RbAu3Sn2 in P-1 by r²SCAN -> calculated band gap 0.0 eV
elpasolite Cs₂NaInCl₆ by HSE -> calculated band gap 4.6 eV; vs measured: optical gap 4.9 eV (powder, UV-vis absorption)
Na2WO4 in Fd-3m by GGA-PBE -> calculated band gap 5.0 eV
Cs₂CdS₂ in #72, start: r²SCAN by GW (G0W0@r2SCAN) -> calculated band gap 4.0 eV
In2Se3 in R3m by GW (G0W0@r2SCAN) -> calculated band gap 1.5 eV; vs measured: band gap 1.25 eV (alpha (3R), rhombohedral layered, 300 K, scanning tunnelling spectroscopy)
NaGaH2 in Pnma by r²SCAN -> calculated band gap 1.5 eV
MoBrF₂ in #141 by r2SCAN+U -> calculated band gap 3.2 eV
NbTeI in #12 by HSE -> calculated band gap 0.0 eV